orthorhombic Na6NiO4 in Cmc21 by PBE+U -> maximum local spin moment 1.760 μ_B
K2NaFeF6 in Fm-3m, on the lattice of Rb2NaFeF6 by DFT (PBEsol) -> maximum local spin moment 4.127 μ_B
H4MnO2Br2 in C2/m by hybrid DFT (HSE06) (remark: not the ground state) -> maximum local spin moment 4.585 μ_B
rhombohedral Li2Mn3F8 in R-3m by LDA (VWN) -> maximum local spin moment 4.423 μ_B
monoclinic Cs2BiVO4 in C2 by DFT (r2SCAN) -> maximum local spin moment 1.582 μ_B
rhombohedral NiZnTi2O6 in R3, uniaxially strained by -1% along [1-100] by WC -> maximum local spin moment 1.515 μ_B
layered Li2MnO3 in C2/m, +1.5% uniaxial strain along [100] by PW91 (remark: not the ground state) -> maximum local spin moment 2.699 μ_B [expt.: unstrained Li2MnO3 (C2/m): ordered moment = 2.296 μB (single crystal, for Mn, 10 K, single-crystal neutron diffraction)]
monoclinic Hf2TiNbO8 in Cm by DFT (PBEsol) -> maximum local spin moment 0.315 μ_B